{"formula": "Mg2LiAu", "sg": "R-3m", "case": "2 + 2 superlattice", "xc": "DFT-PBEsol", "density of states within about 0.4 eV of the Fermi level [states/eV per atom]": 0.338}
{"formula": "Fe2NiPtB4", "sg": "Pm", "case": "1 + 1 superlattice", "xc": "PET-OMat-S (machine-learned potential)", "formation energy [eV/atom]": -0.18}
{"formula": "PtPdGe2", "sg": "Pmc21", "xc": "DFT-PBE", "volume [Å³/atom]": 16.7}
{"formula": "CuAgPdSn", "sg": "#4", "case": "superlattice with 2/2 periodicity", "xc": "PET-OMat-S (machine-learned potential)", "formation energy [eV/atom]": -0.18}
{"formula": "ZrSnSe2S2", "sg": "#156", "case": "superlattice with 2/2 periodicity", "xc": "PET-OMat-S+D3(BJ) (machine-learned potential)", "volume [Å³/atom]": 23.9}
{"formula": "HfCoNi", "sg": "#74", "case": "superlattice with 1/1 periodicity", "xc": "DFT-PBE", "density of states within about 0.4 eV of the Fermi level [states/eV per atom]": 1.067, "spin polarisation near the Fermi level [%]": -19.90}
{"formula": "SnSb2Te4", "case": "two-dimensional crystal, double layer, interlayer rotation 180°, Te–Te eclipsed across the interface", "xc": "DFT (LDA)", "electron affinity [eV]": 4.64}
{"formula": "Hf3Ta3Ti2", "sg": "#47", "case": "superlattice with 1/1 periodicity", "xc": "DFT (LDA)", "magnetic moment [μB/atom]": 0.00}
{"formula": "MoGeSi", "sg": "#63", "xc": "PET-OMat-S (machine-learned potential)", "formation energy [eV/atom]": -0.27}
{"formula": "tungsten ditelluride", "case": "two-dimensional crystal, two monolayers stacked with a 180° twist, tellurium above tungsten", "xc": "DFT (LDA)", "ionization potential [eV]": 4.91}
{"formula": "tetragonal perovskite potassium niobate", "xc": "DFT-PBE", "volume [Å³/atom]": 13.4, "experimental value": "volume = 12.98 Å³/atom (diffraction)"}
{"formula": "ordered MoTe0.5S0.5Se", "sg": "#160", "case": "superlattice with 1/1 periodicity", "xc": "PBE+D3(BJ)", "volume [Å³/atom]": 20.1}